First-principles data

* ordered AlP₀.₆Sb₀.₄ [R3m], using the Al₅P₃As₂ cell parameters: DFT-PBEsol average DOS within approximately ±0.2 eV of the Fermi level 0.075 states/eV per atom
* Be₃AlPBi₂ [P-6m2], at a pressure of 8 GPa: DFT-PBE average DOS within approximately ±0.2 eV of the Fermi level 0.224 states/eV per atom
* AuCu3-type YSn3 [Pm-3m]: DFT-PBE (remark: doubtful) average DOS within approximately ±0.2 eV of the Fermi level 0.508 states/eV per atom
* iron nickel boride (FeNiB₂) [Amm2], -0.75% axial strain in the [100] direction: DFT-PBE average DOS within approximately ±0.2 eV of the Fermi level 0.383 states/eV per atom, average band velocity magnitude at EF 3.492 10⁵ m/s, near-EF spin polarization 8.53 %, maximum local spin moment 1.205 μ_B, ΔE vs. the undeformed cell 0.406 meV per atom, σ_uniaxial (tensile > 0) -2.261 GPa
* SbTe₃ [R3m], using the BiTe₃ cell parameters: DFT-PBEsol average DOS within approximately ±0.2 eV of the Fermi level 0.677 states/eV per atom
* molybdenum hydride (MoH) [P4₂/mmc]: WC average DOS within approximately ±0.2 eV of the Fermi level 0.563 states/eV per atom, average band velocity magnitude at EF 4.879 10⁵ m/s
* intermetallic Ir₃Co₃Al₂ [P-6m2]: revPBE average DOS within approximately ±0.2 eV of the Fermi level 1.418 states/eV per atom, near-EF spin polarization -47.88 %, maximum local spin moment 1.155 μ_B
* As [R-3m]: DFT-PBEsol average DOS within approximately ±0.2 eV of the Fermi level 0.423 states/eV per atom, average band velocity magnitude at EF 16.03 10⁵ m/s
* WHfSTe₃ [P3m1]: DFT (r2SCAN) average DOS within approximately ±0.2 eV of the Fermi level 0.275 states/eV per atom
* Cu2MnSn [Cmcm], -2.25% biaxial strain in the (100) plane, other dimensions held: optB88-vdW average DOS within approximately ±0.2 eV of the Fermi level 0.508 states/eV per atom, near-EF spin polarization -24.71 %, maximum local spin moment 3.270 μ_B; vs lab value: unstrained Cu2MnSn (Heusler, Fm-3m): ordered moment 4.1 μB (for Mn)
* zirconium cadmium phosphide (Zr₂CdP₂) [P4mm], at a pressure of 10 GPa: DFT-PBEsol average DOS within approximately ±0.2 eV of the Fermi level 0.591 states/eV per atom
* TaTiSiGe [Pmm2], using the ZrTiSiGe cell parameters: DFT-PBE average DOS within approximately ±0.2 eV of the Fermi level 0.538 states/eV per atom
* intermetallic Mn₆GaSn [P-6m2], +1.6% axial strain in the [0001] direction: DFT-PBEsol average DOS within approximately ±0.2 eV of the Fermi level 1.373 states/eV per atom, near-EF spin polarization 44.82 %, maximum local spin moment 1.518 μ_B, ΔE vs. the undeformed cell 2.527 meV per atom, σ_uniaxial (tensile > 0) 4.527 GPa
* ordered HgS₀.₅Te₀.₅ [P4/nmm], at a pressure of 3 GPa: PW91 average DOS within approximately ±0.2 eV of the Fermi level 0.463 states/eV per atom
* bcc Mo: AM05 average DOS within approximately ±0.2 eV of the Fermi level 0.627 states/eV per atom, average band velocity magnitude at EF 7.810 10⁵ m/s
* palladium gold tin antimonide (PdAuSn₄Sb₄) [C222]: LAK average DOS within approximately ±0.2 eV of the Fermi level 0.445 states/eV per atom
* mercury indium vanadium arsenide (Hg₂InVAs₄) [I-4]: DFT-PBEsol average DOS within approximately ±0.2 eV of the Fermi level 0.285 states/eV per atom
* TiPtSe4 [P2/m], on the lattice of NbPtSe4: rVV10 (remark: doubtful) average DOS within approximately ±0.2 eV of the Fermi level 0.271 states/eV per atom
* TaWS₂Se₂, nanosheet, in-plane uniaxial ε = -1.6%, ⊥ shortest lattice translation: PBE+SOC average DOS within approximately ±0.2 eV of the Fermi level 0.480 states/eV per atom
* HfTiN2 [P4/mmm], +3% biaxial strain in the (001) plane: vdW-DF-cx average DOS within approximately ±0.2 eV of the Fermi level 0.427 states/eV per atom, average band velocity magnitude at EF 7.128 10⁵ m/s, ⟨σ∥⟩ (tension positive) 16.56 GPa
* vanadium molybdenum telluride (VMoTe₂) [P-3m1]: DFT (r2SCAN) (remark: doubtful) average DOS within approximately ±0.2 eV of the Fermi level 0.575 states/eV per atom, average band velocity magnitude at EF 2.628 10⁵ m/s, near-EF spin polarization 98.48 %, maximum local spin moment 2.122 μ_B
* GePb₃C₃Sn [Pm]: DFT-PBEsol average DOS within approximately ±0.2 eV of the Fermi level 0.177 states/eV per atom
* molybdenum nitride (MoN) [P6₃/mmc]: DFT (r2SCAN) average DOS within approximately ±0.2 eV of the Fermi level 0.358 states/eV per atom
* double perovskite Ba₂FeMoO₆ [Fm-3m]: DFT-PBE average DOS within approximately ±0.2 eV of the Fermi level 0.219 states/eV per atom, near-EF spin polarization -100 %, maximum local spin moment 3.710 μ_B; vs lab value: ordered moment 4.1 μB (for Fe, give or take 0.1, at 10 K, by neutron diffraction, on a powder)